DFT results

DFT (PBEsol) run on Nb3MoCu2Al6 (space group P3m1) finished: V/N = 14.7 Å³/atom
rev-vdW-DF2 run on EuOI (space group P4/nmm) finished: V/N = 24.4 Å³/atom; vs lab value: volume 24.41 Å³/atom (diffraction)
PET-OMAD-S+D3(BJ) (machine-learned potential) run on C2HgN2Se2 (space group P2_1/c), ε_[010] = -3%, uniaxial finished: V/N = 19.1 Å³/atom
r2SCAN meta-GGA run on Mg2HfZrSb4 (space group P2/m) finished: Mg-site bond length averaged over the 6 nearest neighbours = 2.968 angstrom
v2-sregTM run on Ir7Ni2 (space group P-31m) finished: average DOS within approximately ±0.2 eV of the Fermi level = 1.240 states/eV per atom
r2SCAN meta-GGA run on AgSb (space group Cmcm) finished: calculated density = 8.400 g/cm3, mean nearest-neighbor separation = 2.861 angstrom, lattice constant a = 4.073 angstrom, b lattice parameter = 10.57 angstrom, c lattice constant = 4.218 angstrom, Sb-site bond length averaged over the 7 nearest neighbours = 3.009 angstrom
r2SCAN+rVV10 run on PbSnSe2 (space group Amm2), ε_[010] = +1%, uniaxial finished: V/N = 27.6 Å³/atom
DFT (PBEsol) run on CaLaNi4Ge4 (space group P4/mmm) finished: lowest Γ-point phonon frequency excluding acoustic modes (imaginary reported as negative) = 48.62 1/cm
SCAN+rVV10 run on C9H10P2 (space group P2_1) (remark: doubtful) finished: conduction-band effective mass = 4.43 m₀
LDA (VWN) run on ZnIr2Ge (space group Fm-3m) finished: average DOS within approximately ±0.2 eV of the Fermi level = 0.399 states/eV per atom, mean carrier speed at the Fermi energy = 3.466 10⁵ m/s
r2SCAN meta-GGA run on HfTi3C2N2 (space group Pmmm), +0.5% (001) biaxial strain finished: maximum distance from C to its first-shell neighbors = 2.236 angstrom, ε⊥ (normal to the (001) plane) = -0.272 %
HSE06 hybrid DFT run on CaMgZnSi2 (space group I-4m2) finished: enthalpy of formation = -0.29 eV per atom
HSE06 hybrid DFT run on In3BAs2Sb2 (space group Pmm2) finished: calculated band gap = 0.00 eV
PET-OMat-S (machine-learned potential) run on Hf3IrCu2Al3 (space group P-62m), pressure: 12 GPa finished: V/N = 15.5 Å³/atom
GFN1-xTB (tight binding) run on rock salt TiC finished: V/N = 9.8 Å³/atom; vs lab value: volume 10.13 Å³/atom (diffraction)
LDA+U run on Au6Si2O7 (space group C2/m) finished: calculated band gap = 0.00 eV